Computed values

## hexagonal Ti₄C₂SbP (P6̄m2, no. 187)
HISS results
theoretical band gap: 0.00 eV

## orthorhombic Sc₃SiSe₂ (Immm, no. 71)
HISS results
theoretical band gap: 0.00 eV

## rhombohedral VPbO₂ (R3̄m, no. 166), uniaxial strain ∥ [11̄00]: +3%
HSE results
theoretical band gap: 0.00 eV

## B2PSb (R3m)
MS-PBEl results
theoretical band gap: 0.53 eV

## rhombohedral Na₂TiTeO₆ (R3, no. 146)
SCAN+rVV10 results
theoretical band gap: 3.19 eV

## cubic Hf₃TiRh₄Sb₄ (P4̄3m, no. 215)
HSE results
theoretical band gap: 1.50 eV

## orthorhombic Ba₄N₂Se (Cmcm, no. 63)
GW (G0W0@r²SCAN) results
theoretical band gap: 0.52 eV

## CuInC4N4 (P-43m)
MS1 results
theoretical band gap: 3.34 eV

## rhombohedral Cd₅S₂SeTe₂ (R3m, no. 160)
GGA-PBEsol results
theoretical band gap: 0.00 eV

## tetragonal TiPtPdZn (I4̄m2, no. 119)
GGA-PBEsol results
theoretical band gap: 0.00 eV

## orthorhombic YSc₂InN₄ (Pmmm, no. 47)
HSEsol results
theoretical band gap: 1.64 eV

## chalcopyrite ZnSnP₂, ε_biax = +0.8% in the (100) plane
SCAN+rVV10 results
theoretical band gap: 1.00 eV
experiment: unstrained ZnSnP2 (chalcopyrite, I-42d): band gap 1.45 eV

## hexagonal delafossite ScCuO₂, at a pressure of 2.5 GPa
LDA results
theoretical band gap: 2.41 eV
experiment: ScCuO2 (phase not stated) at ambient pressure: optical gap 3.3 eV

## cubic Sc₃PtO (Pm3̄m, no. 221)
GGA-PBEsol results
theoretical band gap: 0.00 eV

## SrSnO3 (Imma), +4.5% shear strain between [001] and [100]
LC-ωPBE results
theoretical band gap: 9.04 eV
experiment: unstrained SrSnO3 (Pnma): band gap 3.88 eV (powder, optical absorption edge)

## tetragonal Sr₂MgCu (P4mm, no. 99), lattice fixed to that of Sr₂MgAg
r²SCAN+SOC results
theoretical band gap: 0.00 eV